Calculations on a (010)-oriented surface of Si₂GeN₄ (space group P2₁/m, #11) (7.4 Å film) with PBEsol yield a surface energy γ of 2.63 J m⁻².

Calculations on Au substituting for Ag (site 1 of 5) in Ag5CuSn2 (space group Pm) (1 in 20) with PBEsol yield a substitution energy E_sub of -0.15 eV.

Calculations on an As-for-Se substitution (As_Se) (site 2 of 4) in ordered Mo₀.₅W₀.₅Se₂ (space group P3̄m1, #164) (1 in 24) with MACE-MPA-0+D3(BJ) (machine-learned potential) yield a substitution energy E_sub of 1.25 eV.

Calculations on a (110) film of Sn (about 10 Å thick, with In for the outermost Sn) with PBE yield a theoretical bandgap of 0.00 eV.

With r2SCAN, we obtain for a sheet of 2H-WTe2 (space group P63/mmc) (4 layers) a conduction band minimum below the vacuum level of 3.72 eV.

With LDA, we obtain for a 2D sheet of GaIn₂S₄ (space group P3m1, #156) (1 layer) an electronic density of states near the Fermi level (within about 0.2 eV) of 0.419 states/eV per atom.

With PBE, we obtain for a (100)-oriented surface of lanthanum aluminum oxide (LaAlO₃) (space group I4/mcm, #140) (10.8 Å film) a theoretical bandgap of 3.77 eV. In experiments on bulk LaAlO3 (amorphous), the band gap is 5.6 eV.

With PBEsol, we obtain for a (010)-oriented surface of alpha-PdBi₂ (8.5 Å film) a theoretical bandgap of 0.00 eV. Experimentally, bulk PdBi2 (C2/m) has a band gap of 0 eV (a metal, no gap).